{"formula": "(010)-oriented Ge1 Ni2 Si1 surface", "sg": "Pmc2₁, orthorhombic", "case": "thickness t = 5.7 Å", "xc": "r2SCAN+rVV10", "computed band gap [eV]": 0.00}
{"formula": "(101̄0)-oriented wurtzite zinc(II) selenide surface", "sg": "P6₃mc, hexagonal", "case": "thickness t = 3.5 Å", "xc": "HSE06@PBE", "computed band gap [eV]": 3.33, "experiment": "bulk ZnSe (wurtzite, P63mc): band gap 2.8 eV (300 K, direct)"}
{"formula": "Ca3 Ge1 S1", "sg": "Imma, orthorhombic", "xc": "HSE", "computed band gap [eV]": 1.09}
{"formula": "Pb2 S1 Te1", "sg": "R3̄m, rhombohedral", "xc": "HSE", "computed band gap [eV]": 0.89}
{"formula": "BaAg2SnS4", "sg": "I222", "case": "(001) surface, 4.2 Å film", "xc": "HSE06@PBE", "computed band gap [eV]": 3.02, "experiment": "bulk BaAg2SnS4 (orthorhombic, I222): band gap 1.77 eV (single crystal)"}
{"formula": "Bi2 S1 Se1 Te1", "sg": "R3m, rhombohedral", "case": "ultrathin sheet, 2 ML", "xc": "r²SCAN", "computed band gap [eV]": 0.69}
{"formula": "NbMo2", "sg": "Fmmm", "case": "(010) surface, 11.3 Å film", "xc": "GGA-PBE", "computed band gap [eV]": 0.00}
{"formula": "GeSiO4", "sg": "Cmmm", "case": "(010) surface, 6.1 Å film", "xc": "HSE03", "computed band gap [eV]": 4.09}
{"formula": "zirconium germanate (ZrGeO₄)", "sg": "Cmmm, orthorhombic", "case": "(100) surface plane, thickness t = 9.8 Å", "xc": "HSE06@PBE", "computed band gap [eV]": 2.38}
{"formula": "(010)-oriented α-PbO2-type titania surface", "case": "thickness t = 11.0 Å", "xc": "HSE", "computed band gap [eV]": 4.12, "experiment": "TiO2 (Pbcn): band gap 3.18 eV (powder, nanostructure, valence-loss EELS and UV-VIS diffuse reflectance)"}
{"formula": "(112̄0)-oriented wurtzite cadmium selenide surface", "case": "thickness t = 6.4 Å", "xc": "HSE06@PBE", "computed band gap [eV]": 2.57, "experiment": "bulk CdSe (P63mc): band gap 1.7 eV (bulk)"}
{"formula": "Ga2 S1 Se1", "sg": "R3m, rhombohedral", "case": "ultrathin sheet, 2 ML", "xc": "HSE06@PBE", "computed band gap [eV]": 2.33}
{"formula": "shandite Co₃Sn₂S₂", "xc": "r²SCAN", "computed band gap [eV]": 0.00, "experiment": "band gap 0 eV (metallic, no gap)"}
{"formula": "O2 S1 Te1 Zr2", "sg": "P2₁, monoclinic", "xc": "HSE06@PBE", "computed band gap [eV]": 2.56}
{"formula": "scandium niobate (ScNbO₄)", "sg": "I4̄m2, tetragonal", "xc": "r²SCAN", "computed band gap [eV]": 2.51, "experiment": "ScNbO4 (monoclinic wolframite-type, P2/c): band gap 4.8 eV (powder, UV-vis diffuse reflectance)"}
{"formula": "HfSiO4", "sg": "I41/amd", "xc": "LDA", "computed band gap [eV]": 5.42, "experiment": "HfSiO4 (amorphous): band gap 6.0 eV"}
{"formula": "Br7 Cl2 Cs3 Mg3", "sg": "C2/m, monoclinic", "xc": "r²SCAN", "computed band gap [eV]": 4.69}
{"formula": "BiSb3Se2S2Te2", "case": "sheet", "xc": "HSEsol", "computed band gap [eV]": 1.33}
{"formula": "(112̄0)-oriented Si3 Sn1 surface", "sg": "P3m1, trigonal", "case": "8.1 Å slab, dangling bonds saturated with H", "xc": "r²SCAN", "computed band gap [eV]": 1.77}
{"formula": "Ga5As4Sb", "sg": "Imm2", "case": "(010) surface, 10.2 Å film", "xc": "GGA-PBE", "computed band gap [eV]": 0.34}
{"formula": "Al2 As2 In1 Sb1", "sg": "Imm2, orthorhombic", "xc": "HSE", "computed band gap [eV]": 1.24}
{"formula": "theta-Al2Cu", "sg": "I4/mcm", "case": "(101) surface, 9.5 Å film", "xc": "LDA", "computed band gap [eV]": 0.00, "experiment": "bulk Al2Cu (Al2Cu type, I4/mcm): band gap 0 eV (a metal, no gap)"}
{"formula": "Ga1 In1 N1 Sb1", "sg": "R3m, rhombohedral", "xc": "r²SCAN", "computed band gap [eV]": 0.00}
{"formula": "aluminium phosphide (AlP)", "case": "ultrathin sheet", "xc": "HSE", "computed band gap [eV]": 3.20}
{"formula": "Br2 Cd1 Cl2 Mg1", "sg": "Cm, monoclinic", "case": "ultrathin sheet, 2 ML", "xc": "HSE", "computed band gap [eV]": 4.79}
{"formula": "Al2 La1 O6 Y1", "sg": "R32, rhombohedral", "xc": "GW (G0W0 from PBE)", "computed band gap [eV]": 6.92}
{"formula": "O6 Sn5 Zn1", "sg": "Pm, monoclinic", "xc": "r²SCAN", "computed band gap [eV]": 0.75}
{"formula": "Cu3Au-type Ni₃Mn", "xc": "GGA-PBE", "computed band gap [eV]": 0.00, "experiment": "band gap 0 eV (ordered fcc, metallic, no gap)"}
{"formula": "Nb1 S4 Ta1", "sg": "Cm, monoclinic", "xc": "PBE+D3(BJ)", "computed band gap [eV]": 0.00}
{"formula": "(0001)-oriented Ti1 W4 surface", "sg": "R3̄m, rhombohedral", "case": "thickness t = 13.8 Å", "xc": "GGA-PBEsol", "computed band gap [eV]": 0.00}
{"formula": "ZrS2", "sg": "P63/mmc", "case": "sheet, 1 layer", "xc": "LDA", "computed band gap [eV]": 0.86, "experiment": "ZrS2 (P-3m1): band gap 1.68 eV (n-type)"}
{"formula": "indium monotelluride (InTe)", "sg": "P6₃/mmc, hexagonal", "case": "ultrathin sheet, 2 ML", "xc": "HSE06@PBE", "computed band gap [eV]": 1.44, "experiment": "InTe (P63/mmc): band gap 1.8 eV (film, 2 layers, scanning tunnelling spectroscopy)"}